DFT results

Within PBEsol, ordered BaZr$_{0.5}$Ti$_{0.5}$O$_{3}$ [P4/mmm] (+0.5% uniaxial strain along [001]) is found to have a cell volume per atom of 14 Å³/atom. Within rigid-ion Morse (force field), MgZnO2 [I-42d] is found to have a relative energy vs. Cmmm ordering of 0.624 meV atom⁻¹. Within PBE, C5Si [P3m1] (-1.5% biaxial strain in the (0001) plane) is found to have a harmonic average of the effective mass of holes over crystal directions of 0.539 m0. TaSbO$_{5}$ [P2/m] was studied in MACE-MPA-0 (machine-learned potential), where its cell volume per atom equals 14 Å³/atom. Within PBE+U, Cu2FeSiTe4 [Fmm2] (-0.8% biaxial strain in the (001) plane) is found to have a magnetic moment per atom of 0.0 Bohr magnetons per atom. Mn$_{2}$CoNi [Pmmm] (at 4 GPa) was studied in MEAM (force field), where its cell volume per atom equals 11 Å³/atom. ordered CdS$_{0.25}$Se$_{0.25}$Te$_{0.5}$ [Pm] (+1% uniaxial strain along [010], other dimensions held) was studied in PBE, where its total energy per atom referenced to zero strain equals 0.458 meV atom⁻¹ and its axial stress under uniaxial loading (tensile positive) equals 0.595 GPa. β-mercury sulfide was studied in LDA, where its cell volume per atom equals 25 Å³/atom. In the lab, it shows a volume of 25.05 Å³/atom (diffraction). ordered In$_{0.5}$Al$_{0.5}$P$_{0.5}$Sb$_{0.5}$ [P3m1] was studied in PBE (remark: doubtful), where its c$_{44}$ equals 21.31 GPa, its Poisson's ratio from the Hill-averaged bulk and shear moduli equals 0.284, its empirical-model Hv equals 3.963 GPa, its speed of sound (longitudinal, polycrystalline) equals 4.479 km s⁻¹, its transverse elastic wave velocity in the polycrystal equals 2.462 km s⁻¹ and its Debye temperature derived from elastic moduli equals 268.3 K. AgCu2AuSn2 [I4mm] was studied in PBE, where its cell volume per atom equals 19 Å³/atom. Within AM05, InTiCN [P4/mmm] is found to have a cell volume per atom of 11 Å³/atom. Ti$_{2}$CN [R-3m] was studied in r2SCAN, where its N(E) within ~0.2 eV of E$_{F}$ equals 0.319 states/eV per atom and its average v$_{F}$ equals 6.245 10⁵ m/s. Within MEAM (force field), hexagonal close-packed nickel (remark: without LO-TO splitting) is found to have a highest phonon wavenumber at q = 0 (without LO–TO splitting) of 309 cm-1. Within r2SCAN+rVV10, D022 VAl3 [I4/mmm] (+3.6% biaxial strain in the (001) plane) is found to have a cell volume per atom of 15 Å³/atom. Within r2SCAN, Si2N2O [Cmc21] (-1% biaxial strain in the (010) plane) is found to have a cell volume per atom of 12 Å³/atom. In the lab, unstrained Si2N2O (Cmc21) shows a volume of 11.70 Å³/atom (diffraction). CsCu$_{2}$Br$_{3}$ [Cmcm] (-0.5% uniaxial strain along [010]) was studied in r2SCAN, where its cell parameter a equals 9.677 Å, its b equals 12.56 Å, its c equals 5.785 Å, its ρ equals 4.720 g/cc, its nearest-neighbor distance averaged over all atoms equals 2.671 Å and its minimum distance from Cs to its nearest neighbors equals 3.678 Å. When CsCu2Br3 (Cmcm) is measured, a = 9.871, b = 12.348, c = 5.813 Å (diffraction, on the paper's own axes). 2H-tungsten diselenide [P6$_{3}$/mmc] (-2% biaxial strain in the (0001) plane) was studied in LDA, where its total energy per atom referenced to zero strain equals 12.67 meV atom⁻¹ and its mean in-plane stress (negative in compression) equals -5.312 GPa. Within PBEsol, paraelectric lithium niobate (+1% uniaxial strain along [1-100]) (remark: doubtful) is found to have a conduction-band effective mass of 0.58 m0. Within PBEsol, ZrGeO$_{4}$ (zirconium germanate) [Cmmm] is found to have a compression modulus of 218 GPa. In the lab, ZrGeO4 (I41/a) shows a bulk modulus of 238 GPa. Within PBE, wurtzite cadmium sulfide [P6$_{3}$mc] is found to have a compression modulus of 53 GPa. In the lab, CdS (P63mc) shows a bulk modulus of 62.7 GPa (greenockite, single crystal, 298 K, adiabatic). Within SevenNet-0 (machine-learned potential), ordered Cd$_{0.75}$Zn$_{0.25}$Se$_{0.5}$Te$_{0.5}$ [P3m1] is found to have a compression modulus of 39 GPa. InGa2AlO6 [R3] (+1% uniaxial strain along [1-100]) was studied in PBEsol, where its cell volume per atom equals 10 Å³/atom. NbP [P-6m2] (+1.5% biaxial strain in the (0001) plane) was studied in PBEsol, where its N(E) within ~0.2 eV of E$_{F}$ equals 0.295 states/eV per atom, its average v$_{F}$ equals 3.224 10⁵ m/s, its total energy per atom referenced to zero strain equals 6.065 meV atom⁻¹ and its mean in-plane stress (negative in compression) equals 4.033 GPa. Within PBEsol, KScPb$_{2}$O$_{6}$ [Amm2] is found to have a cell volume per atom of 15 Å³/atom. Within r2SCANh, ScGaO$_{3}$ [Pnma] (+1.5% uniaxial strain along [001]) is found to have a calculated bandgap of 5.6 eV. Within PET-OMat-S (machine-learned potential), ordered Hf$_{0.875}$Zr$_{0.125}$C [C2/m] (at 5 GPa) is found to have a cell volume per atom of 12 Å³/atom. Within PBE+D4, ordered InP$_{0.5}$Sb$_{0.5}$ [P-4m2] is found to have a lowest zone-center optical phonon frequency (negative if imaginary) of 43.92 cm-1. LiCaP [P-62m] was studied in PBEsol, where its ρ equals 2.293 g/cc, its nearest-neighbor distance averaged over all atoms equals 2.735 Å, its cell parameter a equals 6.903 Å, its c equals 4.106 Å and its avg. NN distance at the Ca site (15 neighbors) equals 3.210 Å. Within PET-OMat-S+D3(BJ) (machine-learned potential), Fe$_{2}$Si$_{3}$ [P-4c2] is found to have an E$_{f}$ of -0.5 eV/atom. Li$_{2}$TaSbO$_{6}$ [R3] was studied in PBEsol, where its E$_{f}$ equals -2.3 eV/atom. Within GFN1-xTB (tight binding), NbMoS2Se2 [P3m1] is found to have a cell volume per atom of 18 Å³/atom. ScCr$_{5}$Sn$_{2}$C$_{2}$ [I4/mmm] was studied in r2SCAN (remark: doubtful: it includes the strain energy of another functional's geometry), where its E$_{f}$ equals 0.0 eV/atom.